Calculations on rhombohedral CsAcTeSe [R3m] (under uniaxial strain of +1% in the [11-20] direction, other dimensions fixed) with r2SCAN meta-GGA yield a wavenumber of the lowest-lying optical phonon at the Brillouin zone centre (negative if imaginary) of 44.77 cm⁻¹, an average high-frequency dielectric constant of 4.749 and a n_∞ (orientational average) of 2.179.

Calculations on tetragonal Hf-Ta-Ga compound HfTaGa [P4/nmm] with TM yield a density of states N(E) averaged over approximately E_F ± 0.2 eV of 0.733 states/eV per atom.

With DFT-LDA, we obtain for Ni2AuSn [Fm-3m] a bulk modulus B of 191 GPa.

Calculations on rhombohedral In₅Al₂P₄As₃ [R3m] (lattice parameters set to Ga₅Al₂P₄As₃ values) with HSE06 hybrid DFT yield a theoretical direct gap E_g,dir of 2.173 eV.

Calculations on tetragonal Sc₄AsS₃ [I4/mmm] with DFT-LDA yield a V/N of 17.2 Å3/atom.

Calculations on trigonal V₄In₂CO [P-3m1] with HSE06 hybrid DFT yield a theoretical band gap E_g of 0.00 eV.

With r2SCAN meta-GGA, we obtain for tetragonal KIF [I4/mmm] a formation enthalpy of -1.97 eV per atom.

Calculations on tetragonal Cs₂KMoBrF₅ [I4mm] with r2SCAN meta-GGA yield a highest zone-center phonon frequency of the computed cell of 478.0 cm⁻¹.

Calculations on tetragonal ZGP (ZnGeP₂) [P-4m2] with PET-OMat-S (machine-learned potential) yield a mean phonon thermal conductivity κ_ph at a temperature of 300 K of 46.25 W/(m·K), a lattice thermal conductivity κ_⊥ (normal to c) at 300 K of 48.41 W/(m·K), a c-axis lattice thermal conductivity at 300 K of 41.93 W/(m·K) and a lattice thermal conductivity (κ_xx + κ_yy + κ_zz)/3 at 300 K with one isotope per element of 52.81 W/(m·K). As measured, ZnGeP2 (I-42d) has a thermal conductivity of 35 W/(m K) (in the basal plane, 300 K) and a thermal conductivity of 36 W/(m K) (along c, 300 K). As measured, ZnGeP2 (chalcopyrite, I-42d) has a thermal conductivity of 0.35 W/(cm K) (single crystal).

With PET-OMAD-S (machine-learned potential), we obtain for InAl7N8 [P3m1] a V/N of 11.1 Å3/atom.

With DFT (PBEsol), we obtain for BaPdAg2 [R-3m] a mean ρ_0 × λ over crystal directions of 16.93 10⁻¹⁶ Ω m², a ρ_0λ within the basal plane of 13.59 10⁻¹⁶ Ω m², a ρλ product along [001] of 33.35 10⁻¹⁶ Ω m², a Poisson's ratio (Hill) of 0.344, a polycrystalline longitudinal sound velocity of 3.138 km/s and a polycrystalline shear wave velocity of 1.530 km/s.

Calculations on orthorhombic GaBiO₄ (gallium bismuth oxide) [Cmmm] (shear strain of +4.5% between the [100] and [001] directions) with DFT (PBEsol) (remark: doubtful) yield a wavenumber of the lowest-lying optical phonon at the Brillouin zone centre (negative if imaginary) of 86.92 cm⁻¹.

Calculations on hexagonal-diamond Ge [P63/mmc] (+2% uniaxial strain along [1-100], other dimensions held) with DFT-LDA (remark: without LO-TO splitting) yield a maximum zone-center phonon frequency (no LO-TO splitting) of 289 cm⁻¹. In the lab, unstrained Ge (4-layer polytype, P63/mmc) shows a highest zone-centre phonon of 299 cm⁻¹ (powder, Raman).

Calculations on HfTe2 [I4/mmm] with SCAN+rVV10 yield a formation enthalpy of -0.25 eV per atom.

With HSE06 hybrid DFT, we obtain for monoclinic Sr-Ir-Zn-Cd compound Sr₆Ir₃Zn₂Cd [Cm] a density of states N(E) averaged over approximately E_F ± 0.4 eV of 0.513 states/eV per atom and an energy of mixing ΔE_mix (reference states: Sr₂IrZn and Sr₂IrCd, both in space group R3m) of 0.017 meV/atom.

Calculations on rhombohedral In₂Al₂Sb₃As [R3m] with CAM-B3LYP+SOC yield a theoretical band gap E_g of 2.30 eV.

Calculations on monoclinic BaCaIn₂AsP [C2/m] with HSE06 hybrid DFT yield a theoretical direct gap E_g,dir of 0.709 eV and a direction-averaged hole mass m_h (harmonic mean) of 0.365 m_0.

Calculations on tetragonal YNiInSi₂ (yttrium nickel indium silicide) [I-4m2] with DFT (PBEsol) yield a formation enthalpy of -0.43 eV per atom.

With r2SCAN meta-GGA, we obtain for tetragonal Nb-Mo-Pt compound Nb₂MoPt [P4/mmm] (lattice parameters set to Nb₂MoCu values) a density of states N(E) averaged over approximately E_F ± 0.2 eV of 0.864 states/eV per atom, an average Fermi velocity of 4.037 10⁵ m/s, a direction-averaged ω_p of 5.732 eV, a Drude plasma frequency for light polarized in the basal plane of 5.386 eV, a c-axis Drude plasma frequency of 6.367 eV and a mean ρ_0 × λ over crystal directions of 7.288 10⁻¹⁶ Ω m².

With DFT (PBEsol), we obtain for orthorhombic Mo-Ir-Ni compound Mo₂IrNi [Pmmm] a polycrystalline shear wave velocity of 3.281 km/s and a Debye temperature Θ_D from the average sound velocity of 455.2 K.

With CHGNet 0.3.0 (machine-learned potential), we obtain for monoclinic Al₂In₂PAs₃ [C2/m] (+3.6% equibiaxial strain in (001)) a wavenumber of the lowest-lying optical phonon at the Brillouin zone centre (negative if imaginary) of -234.7 cm⁻¹.

Calculations on trigonal Re-Fe-Co compound ReFeCo [P3m1] with r2SCAN meta-GGA yield a magnetic moment of 1.54 μB per atom.

With PBEsol+SOC, we obtain for Ca2La4Pb2ON [I4/mmm] a density of states N(E) averaged over approximately E_F ± 0.2 eV of 0.690 states/eV per atom.

With PET-OMat-S+D3(BJ) (machine-learned potential), we obtain for beta-InSe [P63/mmc] (+2% uniaxial strain along [1-100]) a V/N of 29.8 Å3/atom.

Calculations on rhombohedral CaB₂ZrO₆ [R-3c] with WC yield a m_e* of 1.90 m_0.

Calculations on LaRh2GeP [I4mm] with r2SCAN+rVV10 yield a formation enthalpy of -1.09 eV per atom.

With PET-OMat-S (machine-learned potential), we obtain for ZrGeO4 [Pmn21] a wavenumber of the lowest-lying optical phonon at the Brillouin zone centre (negative if imaginary) of 106.8 cm⁻¹, a mean phonon thermal conductivity κ_ph at a temperature of 300 K of 7.602 W/(m·K) and a lattice thermal conductivity (κ_xx + κ_yy + κ_zz)/3 at 300 K with one isotope per element of 7.701 W/(m·K).

Calculations on α-lead monoxide [P4/nmm] (+3% equibiaxial strain in (110)) with DFT-LDA yield a V/N of 20.5 Å3/atom. Measurements on unstrained PbO (P4/nmm) find a volume of 19.65 Å³/atom (30 K, diffraction).

Calculations on tetragonal ordered CdSe₀.₅Te₀.₅ [P-4m2] with r2SCAN meta-GGA yield a mass density of 5.599 g/cm³, a mean distance to the closest neighbouring atom of 2.719 Å, a unit-cell parameter a of 4.497 Å, a unit-cell parameter c of 6.327 Å and an average nearest-neighbor distance at the 4-coordinate Cd site of 2.751 Å.

With DFT (PBEsol), we obtain for orthorhombic Ba-Cd-Sn compound BaCdSn [Imm2] a V/N of 30.5 Å3/atom.

With DD-RSH-CAM, we obtain for orthorhombic BaScAgSe₃ (barium scandium silver selenide) [Cmcm] (lattice parameters set to BaYAgSe₃ values) a theoretical direct gap E_g,dir of 2.576 eV.

Calculations on InBSb2 [P-4m2] (+2% uniaxial strain along [100]) with vdW-DF-cx yield a theoretical band gap E_g of 0.00 eV.